First-principles data

Formula  Symmetry  Case  expt.  Theory  Remark  Theoretical energy gap [eV]
InAlSb2  P3m1  +3.6% shear strain between [11-20] and [0001]  -  GW (G0W0 from LDA)  -  0.80
SnSiO₄  F4̄3m, No. 216  -  -  HSE06+D3(BJ)  -  4.85
Al₃P₂As  C222, No. 21  biaxially strained by +0.8% in the (001) plane  -  HSE06@PBE  -  2.04
SrCaCd₄Sb₄  P3̄m1, No. 164  biaxially strained by +1% in the (0001) plane  -  PBE  -  0.00
alpha-sodium iridate  -  -  band gap = 0.34 eV (monoclinic layered honeycomb, single crystal, 130 K, angle-integrated photoemission with in-situ potassium deposition)  PBE  -  0.00
CuInAsCl  R3m  -  -  AM05  doubtful: the gap is so narrow that the bands may be crossed or inverted  0.09
zinc-blende SiGe  -  -  Si0.5Ge0.5 (alloy, amorphous): optical gap = 1.45 eV (film, hydrogenated a-Si,Ge:H, about 50 at.% Ge, glow discharge, Tauc plot)  r2SCAN  -  0.78
GeSSe  -  sheet, biaxial strain ε_∥ = +1.5%  -  HSE06  -  0.91
CaF2  P42/mnm  +1.2% biaxial strain in the (001) plane  unstrained CaF2 (Fm-3m): band gap = 12.0 eV (approximate value)  GW (G0W0 from PBEsol)  -  10.31
cubic BaTiO3  Pm-3m  -  band gap = 3.41 eV (thermal gap from high-temperature equilibrium conductivity (above 600 C), conductivity minimum vs PO2)  HSE03  -  2.93
SrIn₂P₂  P6₃/mmc, No. 194  -  -  RPBE  doubtful: the gap is so narrow that the bands may be crossed or inverted  0.12
Ta₆WGe₇  C2/m, No. 12  -  -  LDA  -  0.00
β′-MgAg  -  external pressure of 6 GPa  MgAg (Pm-3m) at ambient pressure: band gap = 0 eV (metallic, no gap)  r²SCAN+rVV10  -  0.00
W₄S₇Se  Cm, No. 8  -  -  PBE  -  0.86
MgGeO₃ (magnesium metagermanate)  R32, No. 155  external pressure of 4 GPa  MgGeO3 (Pbca) at ambient pressure: optical gap = 5.68 eV (polycrystal, 295 K, diffuse reflectance)  BLYP  -  3.01
ZrSi₂O₆  C222, No. 21  -  -  PBE  -  5.05
SrFI  P6₃/mmc, No. 194  -  -  HSE06  -  4.80
cubic perovskite calcium zirconate  -  Cmmm starting structure  -  PBE  -  3.30
Pb₂ZrTiO₆ (PZT 50/50)  Amm2, No. 38  -  -  LDA  -  2.09
PbCuO₂  P4/nmm, No. 129  -  -  LAK  -  0.00
In₂Ga₂P₂SbAs  Pm, No. 6  Pm-type order, 62% pairs of dissimilar atoms  -  PBE0  -  1.41
Pb₄SSe₃  Pmm2, No. 25  -  -  rev-vdW-DF2  doubtful  0.29
MoReS₃Se  Pmm2, No. 25  under +3.6% shear between [001] and [100]  -  optB88-vdW  -  0.00
Cd₄S₂TeSe  P4mm, No. 99  -  -  HSEsol  -  0.00
Pb3ZrHf2O9  Pmm2  -  -  HSEsol  -  3.12
Zr2Mo2Te3Se5  -  sheet  -  PBE  -  0.00
W₃MoSe₄Te₄  P3m1, No. 156  biaxially strained by -2% in the (0001) plane  -  rev-vdW-DF2  -  0.47
Ag₃CdNiSe₄  P4̄3m, No. 215  +0.5% [001] uniaxial strain  -  PBE  -  0.00
CuIn  Imma, No. 74  -  -  revTPSS  -  0.00
NaFeF₃ (sodium iron trifluoride)  Cmcm, No. 63  AFM stacking of FM (010) layers  -  r2SCAN  -  1.00
Bi3Te2Se  P3m1  -  -  PBE0@PBE  doubtful: the step to a band edge, which was taken from another method's bands, may not hold here  0.80
Au₈S  F4̄3m, No. 216  external pressure of 4 GPa  -  LDA  -  0.00